Formula, Symmetry, System, lab value, Functional, Lowest direct QP gap from one-shot GW starting from r2SCAN [eV], Smallest vertical gap minus band gap by single-shot GW on r2SCAN orbitals [eV]
LaSbOSe2, Pmn2_1, -, "LaSbOSe2 (P4/nmm): band gap 1.0 eV (powder, diffuse reflectance)", G0W0@r2SCAN, 0.46, 0.00
Rb2Ni3S4, Fmmm, -, -, G0W0@r2SCAN, 1.79, 0.14
beta-Li3PO4, Pmn21, -, "Li3PO4 (Pnma): optical gap 8.37 eV (single crystal, 78 K, optical absorption edge at K = 100 cm-1)", G0W0@r2SCAN, 10.03, 0.13
Li2MgSi, F-43m, start: r²SCAN, -, G0W0@r2SCAN, 2.70, 2.09